compound & symmetry & case & functional & remark & result & observed \\
\hline
ordered SiTe0.5S1.5 & No. 8 & - & PET-OMat-S+D3(BJ) (machine-learned potential) & - & formation energy per atom -0.53 eV per atom & - \\
ordered AlP0.4Sb0.4As0.2 & No. 1 & - & PBEsol & - & static dielectric constant ε0 12.3 & - \\
Ga2BN2P & No. 44 & - & r2SCAN & - & theoretical E_gap 1.65 eV & - \\
AuKI2 & No. 12 & - & PBEsol & - & transverse acoustic velocity vT in polycrystalline form 0.918 km/s; elastic Debye temperature θD 88.20 K & - \\
TaHfGe4 & No. 12 & - & SG4 & - & formation energy per atom -0.39 eV per atom & - \\
AgCuCa10 & No. 139 & +2.4% biaxial strain in (110), no Poisson relaxation & HSE06 & - & theoretical E_gap 0.00 eV & - \\
NiScF6 & No. 148 & - & PET-OMat-S (machine-learned potential) & - & lowest Γ-point phonon frequency excluding acoustic modes (imaginary reported as negative) 100.0 cm⁻¹ & - \\
GaB2As3 & No. 44 & - & PBEsol+D3(BJ) & - & theoretical E_gap 0.30 eV & - \\
ordered Sc0.125Al0.875N & No. 156 & - & SCAN & - & volume per atom 10.8 Å3/atom & - \\
Ag2BeGeTe4 & No. 121 & cell parameters taken from BeAg2SnTe4 & v2-sregTM & - & D(E) averaged from about 0.2 eV below to about 0.2 eV above EF 0.211 states/eV per atom & - \\
Ni3Cu3Li2 & No. 69 & - & r2SCAN & - & mean bond length at the Ni site for 12-fold coordination 2.492 Å & - \\
MgZrPdAg & F-43m & - & SevenNet-0 (machine-learned potential) & - & lowest Γ-point phonon frequency excluding acoustic modes (imaginary reported as negative) 76.06 cm⁻¹ & - \\
ordered AgGaSe1.5Te0.5 & No. 5 & - & HSE06 & - & formation energy per atom -0.53 eV per atom & - \\
ZnCd2Se3 & No. 9 & - & PBEsol & - & theoretical minimum direct energy gap 0.664 eV & ZnCd2Se3 (alloy, P63mc): band gap = 1.99 eV (295 K, photoluminescence) \\
SrKAs & No. 216 & - & PBEsol & - & effective mass of electrons 0.19 m₀ & - \\
PtRh2Mo3 & No. 187 & - & PBEsol & without LO-TO splitting & top zone-centre optical mode 213 cm⁻¹ & - \\
CdPb3Te4 & No. 47 & biaxially strained by +2% in the (001) plane & HSE06 & doubtful: the gap is so narrow that the bands may be crossed or inverted & theoretical minimum direct energy gap 1.068 eV & - \\
Al3RhRu3Nb & No. 38 & - & BLYP & - & formation energy per atom -0.73 eV per atom & - \\
K4Ca4BiAs3 & I4mm & - & AM05 & - & effective mass of electrons 0.21 m₀ & - \\
In2Mg6Ba & No. 123 & - & r2SCAN & without LO-TO splitting & top zone-centre optical mode 251 cm⁻¹ & - \\
ordered Ba0.5Sr0.25Ca0.25 & No. 216 & - & LAK & - & formation energy per atom 0.01 eV per atom & - \\
Ga3AsSb2 & No. 156 & cell parameters taken from Al3AsSb2 & rSCAN & - & D(E) averaged from about 0.2 eV below to about 0.2 eV above EF 0.022 states/eV per atom & - \\
Ni2V3 & No. 139 & +2% axial strain along [001] at fixed cross-section & HSE06 & - & D(E) averaged from about 0.2 eV below to about 0.2 eV above EF 0.654 states/eV per atom & - \\
KSbTe2 & No. 99 & - & HSE06 & - & theoretical minimum direct energy gap 0.537 eV & - \\
ordered Cd0.25Mg0.75Se0.5S0.25Te0.25 & No. 8 & - & r2SCAN & - & volume per atom 27.6 Å3/atom & - \\
In5ZnY & No. 123 & - & PBEsol & - & B0 57 GPa & - \\
CuLaMg2 & No. 216 & - & MACE-MPA-0 (machine-learned potential) & - & volume per atom 23.2 Å3/atom & - \\
W3NbTa2C3 & No. 156 & - & mBEEF & doubtful: it includes the strain energy of another functional's geometry & formation energy per atom -0.28 eV per atom & - \\
ordered AgIn0.5Ga0.5Se0.5Te1.5 & No. 1 & - & PET-OMAD-S (machine-learned potential) & - & transverse acoustic velocity vT in polycrystalline form 1.589 km/s; elastic Debye temperature θD 171.2 K & - \\
CuLuBaSe3 & No. 63 & - & PBEsol & - & transverse acoustic velocity vT in polycrystalline form 2.045 km/s; elastic Debye temperature θD 234.4 K & - \\
ordered K0.5Li0.5BeP & No. 12 & - & vdW-DF2 & - & volume per atom 18.0 Å3/atom & - \\
KSeO2Br & No. 11 & - & SevenNet-0 (machine-learned potential) & - & formation energy per atom -1.18 eV per atom & - \\